When holes in CsLiMoO4 (cesium lithium molybdate) (F-43m, no. 216) is calculated with HSE06 + spin-orbit coupling, the highest power factor over relaxation time (300 K) is 32 ×10¹⁰ W/(m K² s), the highest power factor over relaxation time (600 K) is 44 ×10¹⁰ W/(m K² s) and the highest power factor over relaxation time (900 K) is 46 ×10¹⁰ W/(m K² s). We ran hybrid DFT (HSE06) on FeWO4Cl (P4/nmm) and found that its electronic permittivity is 3.89, its refractive index is 1.97, its birefringence is 0.008, its reflectance below the gap is 0.107 and its electronic polarisability is 13.4 Å³ per formula unit. When Sr2Co(SeO3)2Cl2 (P21/c, no. 14) is calculated with r2SCAN+U and HSE06, the static permittivity is 10.7. We ran r2SCAN + spin-orbit coupling on BeAlB (F-43m, no. 216) (remark: The undoped crystal's own electrons and holes change the coefficient by 10 μV/K or more up to 10²⁰ per cm³ at 300 K, up to 10²⁰ at 600 K and up to 10²⁰ at 900 K, and the second set's often at heavier doping and lower temperature too. Those values hang on the gap, and on giving electrons and holes the same relaxation time. r2SCAN can close a real gap. HSE06 gives these bands a gap of 0.24 eV) and found that its undoped carriers of each sign (300 K) is 1.8e+19 per cm³, its undoped carriers of each sign (600 K) is 4.9e+19 per cm³ and its undoped carriers of each sign (900 K) is 9.1e+19 per cm³. We ran DFT (r2SCAN) on Li2ZrF6 (lithium hexafluorozirconate) (C2/c, no. 15) (remark: without LO-TO splitting) and found that its top optical phonon is 589 cm⁻¹. We ran DFT (r2SCAN) on D022 HfGa3 (I4/mmm, no. 139) and found that its rms displacement along one axis at 0 K (Hf) is 0.029 Å and its rms displacement along one axis at 0 K (Ga) is 0.044 Å. When holes in Hg2CdS3 (Cmc21, no. 36) is calculated with r2SCAN + spin-orbit coupling (remark: The undoped crystal's own electrons and holes change the coefficient by 10 μV/K or more up to 10¹⁸ per cm³ at 600 K and up to 10¹⁹ at 900 K, and the second set's often at heavier doping and lower temperature too. Those values, of which some even have their sign reversed, hang on the gap, and on giving electrons and holes the same relaxation time. r2SCAN usually makes a gap too narrow. HSE06 gives these bands a gap of 1.02 eV), the highest power factor over relaxation time (300 K) is 8.9 ×10¹⁰ W/(m K² s), the highest power factor over relaxation time (600 K) is 28 ×10¹⁰ W/(m K² s) and the highest power factor over relaxation time (900 K) is 48 ×10¹⁰ W/(m K² s). When lime (calcium oxide) is calculated with DFT (r2SCAN), the static permittivity is 14.0. In experiments on CaO (Fm-3m), the static permittivity is 11.8 (283 K, dielectric measurement at 2 MHz). When MnTiTeO6 (P-31c) is calculated with r2SCAN+U, the vibrational free energy (50 K) is 72 meV/atom, the vibrational free energy (100 K) is 71 meV/atom, the vibrational free energy (200 K) is 63 meV/atom, the vibrational free energy (298 K) is 48 meV/atom, the vibrational free energy (600 K) is -32 meV/atom and the vibrational free energy (1000 K) is -192 meV/atom. We ran r2SCAN and r2SCAN+rVV10 on Cs2PdCl4 (cesium tetrachloropalladate(II)) (P4/mmm, no. 123) and found that its static permittivity is 4.4. We ran r2SCAN+U on Fe2WO6 (Pbcn) and found that its rms displacement along one axis at 298 K (Fe) is 0.068 Å, its rms displacement along one axis at 298 K (W) is 0.057 Å and its rms displacement along one axis at 298 K (O) is 0.072 Å. We ran DFT (r2SCAN) on Ba2Mn2OSe2F2 (I4/mmm, no. 139) and found that its percent change of axes for 1 percent of volume (a) is 0.20 and its percent change of axes for 1 percent of volume (c) is 0.60.